DFT-PBEsol run on wurtzite BP finished: volume = 11.5 Å³/atom; vs experiment: BP (F-43m): volume = 11.77 Å³/atom (diffraction)
PET-OMAD-S (machine-learned potential) run on Li2CuGe [F-43m, cubic] finished: volume = 12.7 Å³/atom
DFT-PBEsol run on zinc-blende ZnS [F-43m], -1% biaxial strain in the (001) plane finished: volume = 19.1 Å³/atom; vs experiment: unstrained ZnS (F-43m): volume = 19.84 Å³/atom (diffraction)
PET-OMAD-S (machine-learned potential) run on KCu2Se2 [I4/mmm] finished: volume = 20.6 Å³/atom; vs experiment: KCu2Se2 (Fmmm): volume = 21.91 Å³/atom (diffraction)
DFT-PBE run on rutile ZnF2 [P42/mnm] finished: volume = 12.2 Å³/atom; vs experiment: volume = 11.56 Å³/atom (293 K, diffraction)
DFT (LDA) run on Ca3Ga3SnGe2H3 [R3] finished: volume = 17.2 Å³/atom
DFT-PBEsol run on Be [P63/mmc], at 10 GPa finished: volume = 7.3 Å³/atom; vs experiment: Be (P63/mmc) at ambient pressure: volume = 8.11 Å³/atom (diffraction)
DFT-r2SCAN run on CdSe [Fm-3m, cubic] finished: volume = 23.0 Å³/atom; vs experiment: CdSe (P63mc): volume = 28.05 Å³/atom (diffraction)